Simulation summary

Calculations on Cu2InGaTe4 [Pmm2] with MS1 (remark: doubtful: it includes the strain energy of another functional's geometry) yield a ΔE relative to the I-42m configuration of 2.464 meV per atom. With GGA-PBEsol, we obtain for CdOsCl6 [R-3] a cell volume per atom of 22.4 Å³ per atom. Calculations on MgAgZn2S4 [Ama2] with GGA-PBEsol (remark: without LO-TO splitting) yield a top zone-centre optical mode of 353 cm⁻¹. With r²SCAN, we obtain for V4MnRu [P4/mmm] a cell volume per atom of 12.7 Å³ per atom. Calculations on Cs2ThI6 [Fm-3m] with r²SCAN yield a bulk modulus of 9 GPa. With MACE-MPA-0 (machine-learned potential), we obtain for Ta2Al3 [C2/m] a cell volume per atom of 16.2 Å³ per atom. With DFT-LDA, we obtain for TaCu [P4/nmm] (remark: without LO-TO splitting) a top zone-centre optical mode of 255 cm⁻¹. With r²SCAN, we obtain for Ga5P4As [R-3m] a formation energy from the elements of -0.04 eV per atom. Calculations on ZrSiC2 [P63mc] with PET-OMat-S (machine-learned potential) yield a C44 of 25.79 GPa, an isotropic Poisson ratio (VRH) of 0.344, a vL (polycrystal) of 7.134 km/s, a polycrystalline shear wave velocity of 3.474 km/s and a θD from the mean sound velocity of 487.3 K. Measurements on unstrained LuVO4 (I41/amd) find a volume of 12.80 Å³/atom (298 K, diffraction). Calculations on scheelite-type LuVO4 [I41/a] (-0.8% biaxial strain in the (001) plane) with r²SCAN yield a cell volume per atom of 11.3 Å³ per atom. With PET-OMAD-S (machine-learned potential), we obtain for Ca3Mg3In2Ga [P-62m] (remark: without LO-TO splitting) a top zone-centre optical mode of 204 cm⁻¹. When unstrained Mn2CoGe (F-43m) is measured, the saturation moment per atom is 0.7475 μB (polycrystal, 5 K, SQUID). Calculations on Mn2CoGe [P4/mmm] (+3% biaxial strain in the (001) plane, other dimensions held) with GGA-PBEsol yield a net magnetic moment μ of 1.37 μB/atom. With AM05, we obtain for Hf3Ta2CrN6 [P3m1] a net magnetic moment μ of 0.17 μB/atom. Calculations on Na2MnSnSe4 [I-4] with GGA-PBEsol yield a net magnetic moment μ of 0.00 μB/atom. With r²SCAN, we obtain for Hf4GaO8 [F-43m] (-0.5% biaxial strain in the (001) plane) a volumetric mass density of 7.793 g/cm³, an avg. NN distance rNN of 2.134 Å, a distance from oxygen to the closest atom in its first coordination shell of 2.109 Å, a longest O bond length in the first coordination shell of 2.335 Å and an out-of-plane strain normal to (001) of 0.657 %. Calculations on HfCrRuAl [F-43m] (+1.6% biaxial strain in the (111) plane) with r2SCANh yield a calculated bandgap energy of 0.44 eV. With rVV10, we obtain for C16H14IN3S2 [P1] (at 4.5 GPa) (remark: doubtful: the cell isn't fully relaxed) a CBM effective mass of 2.44 m_0. Calculations on Mn4Co2SiGe [P-4m2] with DFT-LDA yield a DOS within ~0.2 eV of EF of 0.806 states/eV per atom, a DOS spin polarization near EF of 92.04 % and a largest local magnetic moment (spin contribution) of 2.505 Bohr magnetons. With MS-B86bl, we obtain for TaMo2 [Fd-3m] a calculated bandgap energy of 0.00 eV. In experiments on unstrained Cu2ZnSnSe4 (kesterite, I-4), the band gap is 1.05 eV (direct, at zone centre, diffuse reflectance and transmission). With HSE, we obtain for kesterite CZTSe [I-4] (-3% uniaxial strain along [100]) a calculated bandgap energy of 0.75 eV. Calculations on Bi3S4 [R-3m] (+1.6% biaxial strain in the (0001) plane) with HISS yield a calculated bandgap energy of 0.00 eV. Calculations on UPdZn4 [F-43m] with mBEEF yield a cell volume per atom of 16.6 Å³ per atom. Calculations on K4Cd4As2BiSb [I4mm] (-3.6% biaxial strain in the (110) plane, other dimensions held) with HSE yield a calculated Eg^dir of 0.597 eV, an energy relative to the unstrained structure of 17.60 meV per atom and an average in-plane normal stress (+ tensile, − compressive) of -2.850 GPa. Calculations on LiC2N3 [Cmcm] with TASK (remark: doubtful) yield a hole eff. mass (directional harmonic avg.) of 2.525 m_0. Calculations on KZn2I5 [C2] with SCAN yield a CBM effective mass of 0.40 m_0. Calculations on MgPtO3 [P6322] with r2SCAN+D3(BJ) yield a formation energy from the elements of -1.39 eV per atom. Calculations on SiGe [P-6m2] (+0.75% biaxial strain in the (10-10) plane) with GGA-PBEsol yield a frequency of the lowest Γ-point optical mode (negative values denote imaginary frequencies) of 60.76 cm⁻¹. With GGA-PBEsol, we obtain for MnFePtNi [Pmmm] a net magnetic moment μ of 0.00 μB/atom. With HSE, we obtain for TiAuAg [I4mm] a DOS within ~0.2 eV of EF of 0.330 states/eV per atom, a DOS spin polarization near EF of 30.63 % and a largest local magnetic moment (spin contribution) of 0.743 Bohr magnetons. Calculations on La3Cu7Pd2 [R-3m] with PET-OMat-S (machine-learned potential) (remark: without LO-TO splitting) yield a top zone-centre optical mode of 200 cm⁻¹. Calculations on MnSn4 [Fmmm] with MVS yield a DOS within ~0.4 eV of EF of 0.452 states/eV per atom and a largest local magnetic moment (spin contribution) of 3.137 Bohr magnetons. Calculations on Li2CaMgBr6 [R3] with HSE yield a calculated bandgap energy of 5.62 eV.